DFT-LDA run on Mn2NbHf (No. 123) finished: density of states within about 0.2 eV of the Fermi level = 0.892 states/eV per atom, mean Fermi velocity = 3.350 10⁵ m/s, largest spin moment on one atom = 0.000 μB
r2SCAN meta-GGA run on ZnSnAs2 (R3m) finished: volume = 25.3 Å³ per atom [observed: ZnSnAs2 (I-42d): volume 25.04 Å³/atom (diffraction)]
PET-OMat-S (machine-learned potential) run on Hf2CrN3 (Immm) finished: formation energy = -1.33 eV per atom
r2SCAN0+SOC run on Be4Se3O (No. 215) finished: computed smallest direct gap = 3.463 eV
r2SCAN+rVV10 run on TiSn3S2Se3 (No. 156) finished: density of states within about 0.2 eV of the Fermi level = 0.339 states/eV per atom
r2SCAN meta-GGA run on HgCdMg2SSe3 (No. 38) finished: mean electron effective mass = 0.16 electron masses
GGA-PBEsol run on TaLaBa2O6 (No. 12), -3% biaxial strain in the (001) plane, other dimensions held finished: computed smallest direct gap = 3.690 eV
r2SCAN-L run on 3R-NbSe2 finished: density of states within about 0.2 eV of the Fermi level = 0.978 states/eV per atom, mean Fermi velocity = 2.184 10⁵ m/s
rVV10 run on Sc2In2C (R-3m) finished: computed band gap = 0.00 eV
GGA-PBEsol run on SiGe (No. 95), -1.2% uniaxial strain along [001] finished: computed smallest direct gap = 0.225 eV
GGA-PBEsol run on ZrTiB2 (No. 38), on the lattice of TiTaB2 finished: density of states within about 0.2 eV of the Fermi level = 0.686 states/eV per atom, mean Fermi velocity = 3.296 10⁵ m/s, Drude plasma energy (mean over directions) = 4.881 eV, resistivity times mean free path, ρλ (mean over directions) = 8.779 10⁻¹⁶ Ω m²
GGA-PBEsol run on Mg4SrAsP7 (No. 1) finished: longitudinal speed of sound in a polycrystal = 5.964 km/s, transverse speed of sound in a polycrystal = 3.495 km/s, elastic Debye temperature = 427.2 K
HSE06+D3(BJ) run on ThSe2Cl2 (C2/m) finished: computed smallest direct gap = 1.921 eV, shear modulus (Hill average) = 12.13 GPa, Young's modulus (Hill average) = 31.26 GPa, Poisson's ratio (Hill average) = 0.289
GGA-PBEsol run on PdTi2N (No. 166) (remark: doubtful) finished: Drude plasma energy (along c) = 2.518 eV, resistivity times mean free path, ρλ (along c) = 27.79 10⁻¹⁶ Ω m²
GGA-PBEsol run on TlAuScLi (No. 216) finished: Poisson's ratio (Hill average) = 0.296, longitudinal speed of sound in a polycrystal = 3.712 km/s, transverse speed of sound in a polycrystal = 1.998 km/s, elastic Debye temperature = 253.2 K
GW (G₀W₀@r2SCAN) run on In3Ga5P2As6 (R3m) finished: computed smallest direct gap = 0.790 eV
HSE06 hybrid DFT run on SnCr2CoO6 (No. 146) finished: largest spin moment on one atom = 2.663 μB
r2SCAN meta-GGA run on GaAl3O6 (No. 7) (remark: without LO-TO splitting) finished: highest zone-center phonon frequency = 795 cm⁻¹
HSE06+BSE run on Lu2MgSiO6 (No. 87) finished: refractive index at 589 nm with excitons = 2.084
r2SCAN meta-GGA run on TaTlCsSI5 (No. 44) (remark: doubtful) finished: mean electron effective mass = 0.96 electron masses
HSE06 hybrid DFT run on Li4Rb2KCsTe4 (No. 107) finished: computed band gap = 3.08 eV
HISS+SOC run on PtBaGe3 (No. 107) finished: volume = 21.2 Å³ per atom [observed: volume 21.31 Å³/atom (293 K, diffraction)]
r2SCAN meta-GGA run on Al2MgSe3S (No. 8) finished: density = 3.372 g/cm³, mean distance to the nearest neighbour = 2.361 Å, lattice constant a = 7.664 Å, lattice constant b = 7.586 Å, lattice constant c = 5.883 Å, β of the conventional cell = 91.05 °
GGA-PBEsol run on AgY5 (No. 123) finished: density of states within about 0.2 eV of the Fermi level = 1.441 states/eV per atom, shear modulus (Hill average) = 25.31 GPa, Young's modulus (Hill average) = 64.49 GPa, elastic constant C11 = 82.14 GPa, elastic constant C12 = 23.72 GPa, elastic constant C13 = 37.64 GPa
GGA-PBEsol run on Ir2B (No. 58) (remark: without LO-TO splitting) finished: highest zone-center phonon frequency = 629 cm⁻¹
DFT-LDA run on Ga2InScN4 (No. 8) finished: computed smallest direct gap = 1.640 eV
HSE06 hybrid DFT run on AgCa2GaTe4 (I-42m) finished: formation energy = -0.94 eV per atom
MACE-MPA-0 (machine-learned potential) run on SnInTlZnP4 (No. 82) finished: bulk modulus = 66 GPa
PET-OMAD-S (machine-learned potential) run on Ge5Si7 (P3m1) (remark: without LO-TO splitting) finished: highest zone-center phonon frequency = 479 cm⁻¹
DFT-LDA run on ScIr2Ga (Fm-3m) finished: density of states within about 0.2 eV of the Fermi level = 0.102 states/eV per atom
GGA-PBEsol run on La3YSc4Sb4 (I4mm), +1.8% shear strain between [001] and [100] (remark: without LO-TO splitting) finished: highest zone-center phonon frequency = 239 cm⁻¹
r2SCAN meta-GGA run on CdZn3TeSe3 (Pm) finished: highest zone-centre vibration of the computed cell = 214.0 cm⁻¹, energy of mixing from CdZn3Se4 and CdZn3Te4 in the Pmm2 structure = 16.07 meV/atom